Simulation summary

monoclinic ordered Ga0.8In0.2P0.6As0.4 (space group #8)
functional: PBEsol
theoretical minimum direct energy gap: 0.885 eV

tetragonal RuCuAl4 (space group #97)
functional: SevenNet-l3i5 (machine-learned potential)
incompressibility: 106 GPa

trigonal ordered Sc0.5In0.5N (space group #156), on the lattice of ScGaN2
functional: GW (G0W0@PBE)
theoretical band gap: 2.8 eV

demicheleite-(Cl) (bismuth sulfochloride)
functional: CHGNet 0.3.0+D3(BJ) (machine-learned potential)
remark: doubtful: it relaxed to a cell whose proportions differ from the given one's by over 8%
mean atomic volume: 24 Å³ per atom
measured: volume 25.79 Å³/atom (diffraction)

tetragonal Pb3Zr2SnO9 (space group #99)
functional: PBEsol
remark: doubtful
calculated density: 8.333 g/cc
cell length c: 12.53 Å

GeSb2Te4, sheet
functional: PBE
theoretical minimum direct energy gap: 0.558 eV

cubic Ca2AuN (space group #225), at 2.5 GPa
functional: PBE
mean atomic volume: 19 Å³ per atom
measured: Ca2AuN (Cmcm) at ambient pressure: volume 19.89 Å³/atom (diffraction)

LaTaO4 (space group Cmmm)
functional: LDA
electron effective mass: 0.80 mₑ

MoSe2 (molybdenum diselenide), ultrathin sheet, +2% uniaxial strain in its plane, at right angles to a shortest lattice vector
functional: PBEsol
remark: without LO-TO splitting
top zone-centre optical mode: 354 cm⁻¹

trigonal GeBi2Sb2Te7 (space group #156), +1.5% shear strain between [1-100] and [0001]
functional: rev-vdW-DF2
mean nearest-neighbour distance: 3.045 Å
smallest first-neighbour distance of germanium: 2.990 Å
d_max from Ge to its first coordination shell: 3.019 Å

BNbC2 (space group P63mc), on the lattice of BVC2
functional: PBEsol
mean nearest-neighbour distance: 1.737 Å
mean distance d_avg of the 4 nearest atoms from the Nb site: 2.063 Å

orthorhombic CsCu2I3 (space group #63), +2.25% biaxial strain in the (010) plane
functional: HSE06
theoretical band gap: 3.4 eV

hexagonal CaMg9Co2 (space group #191)
functional: PBE
mean density of states in a window of roughly ±0.4 eV centred on EF: 0.764 states/eV per atom

tetragonal NiH (nickel hydride) (space group #131)
functional: PBE
mean density of states in a window of roughly ±0.2 eV centred on EF: 0.488 states/eV per atom
average Fermi velocity: 3.322 10⁵ m/s

trigonal Ga5AlPAs5 (space group #156), +1% uniaxial strain along [1-100]
functional: PBE
⟨ε⊥⟩: -0.207 %

InGaP2 (space group P3m1)
functional: PBE
calculated density: 4.338 g/cc
mean nearest-neighbour distance: 2.437 Å
length of lattice vector a: 4.041 Å
cell length c: 6.672 Å
mean distance d_avg of the 4 nearest atoms from the P site: 2.485 Å

Cu3Au-type Pt3Pb
functional: rVV10
mean atomic volume: 18 Å³ per atom
measured: volume 16.71 Å³/atom (diffraction)

orthorhombic ordered LiGa0.5Al0.5O2 (space group #20)
functional: SevenNet-0+D3(BJ) (machine-learned potential)
mean atomic volume: 11 Å³ per atom

monoclinic CdSnO3 (cadmium metastannate) (space group #12), -3% biaxial strain in the (001) plane, other dimensions held
functional: PET-OMAD-S (machine-learned potential)
energy relative to the unstrained structure: 18.81 meV atom⁻¹
mean in-plane stress σ∥ (positive = tensile): -7.993 GPa

tetragonal LuNbO4 (lutetium niobate) (space group #115)
functional: LAK
hole effective mass (harmonic mean over directions): 1.491 mₑ

monoclinic ordered Ge0.5Si0.5SSe (space group #5), -0.5% uniaxial strain along [001]
functional: mBJ
theoretical minimum direct energy gap: 2.352 eV

monoclinic ordered TiSi0.5Ge0.5 (space group #12), -2.4% biaxial strain in the (001) plane
functional: r²SCAN+rVV10
mean density of states in a window of roughly ±0.2 eV centred on EF: 0.465 states/eV per atom
average Fermi velocity: 3.604 10⁵ m/s

orthorhombic ordered SnS0.5Se0.5 (space group #31)
functional: LDA
theoretical band gap: 0.5 eV

tetragonal Ca2TiGeO6 (space group #123)
functional: CHGNet 0.3.0 (machine-learned potential)
lowest zone-center optical phonon frequency (negative if imaginary): -29.75 cm⁻¹